Simulation summary

Within r2SCAN+D3(BJ), Nb3MoS5Se3 in P3m1 is found to have a D(E) averaged from about 0.4 eV below to about 0.4 eV above E_F of 0.537 states/eV per atom.
Within vdW-DF-cx, CsGeH3 in R3m is found to have a computed band gap of 1.7 eV.
Rb2NaScCl6 in Fm-3m was studied in HSE, where its ρ equals 2.627 g/cc, its average nearest-neighbor distance equals 2.753 angstrom, its cell parameter a equals 10.45 angstrom and its average of the 6 shortest interatomic distances from the Sc site equals 2.484 angstrom. As measured, Rb2NaScCl6 (Fm-3m) has a = 10.364 Å (elpasolite (cubic K2NaAlF6 type), powder X-ray diffraction).
Within MACE-MPA-0+D3(BJ) (machine-learned potential), BaCaBiSbO6 in R3 is found to have an average volume per atom of 15 A^3/atom.
Within AM05, ZnMoN2 in P63/mmc (under biaxial strain of +1% in the (0001) plane) is found to have an average volume per atom of 10 A^3/atom.
Within HSE, ordered In0.25Al0.75P in Cm is found to have an enthalpy of formation of -0.6 eV atom⁻¹.
NiSn in Pm-3m was studied in HISS, where its average volume per atom equals 15 A^3/atom. Experiment gives NiSn (P63/mmc) a volume of 18.18 Å³/atom (diffraction).
Within TPSS, Al3PAs2 in I-4m2 (-2% biaxial strain in the (001) plane) is found to have an average volume per atom of 22 A^3/atom.
Within PBE0, W2SO5 in P4mm (under biaxial strain of +1.5% in the (110) plane) is found to have a lowest ω_opt(Γ) (< 0 if imaginary) of -101.5 cm^-1.
zincblende CaO was studied in GGA-PBEsol, where its enthalpy of formation equals -2.8 eV atom⁻¹. Measurements on CaO (rock-salt, Fm-3m) find a formation enthalpy of -151.9 kcal/mol (298 K).
smithsonite (ZnCO3) (under biaxial strain of -2% in the (11-20) plane) was studied in PBE0, where its computed band gap equals 6.6 eV.
PdNi2Ga in P4/mmm (under biaxial strain of +1.6% in the (110) plane) was studied in HSEsol, where its D(E) averaged from about 0.2 eV below to about 0.2 eV above E_F equals 0.243 states/eV per atom, its spin polarisation near the Fermi level equals -0.18 %, its maximum site-projected spin moment equals 0.752 μ_B, its strain-induced change in total energy equals 6.150 meV/atom and its mean in-plane normal stress in the tension-positive convention equals 5.154 GPa.
Within r²SCAN, NbRuMo4 in Cmm2 is found to have a ρ of 10.16 g/cc, an average nearest-neighbor distance of 2.697 angstrom, a cell parameter a of 3.185 angstrom, a unit-cell edge length b of 4.438 angstrom, a unit cell dimension c of 13.36 angstrom and an average of the 8 shortest interatomic distances from the Ru site of 2.700 angstrom.
HfCrAg in P4/nmm was studied in MACE-MPA-0 (machine-learned potential), where its lowest ω_opt(Γ) (< 0 if imaginary) equals 37.77 cm^-1.
Gd3RbTl2S6 in C2/m was studied in GGA-PBEsol, where its maximum site-projected spin moment equals 6.922 μ_B.
Y3NiZn2Al3 in P-62m was studied in optB86b-vdW, where its computed band gap equals 0.0 eV.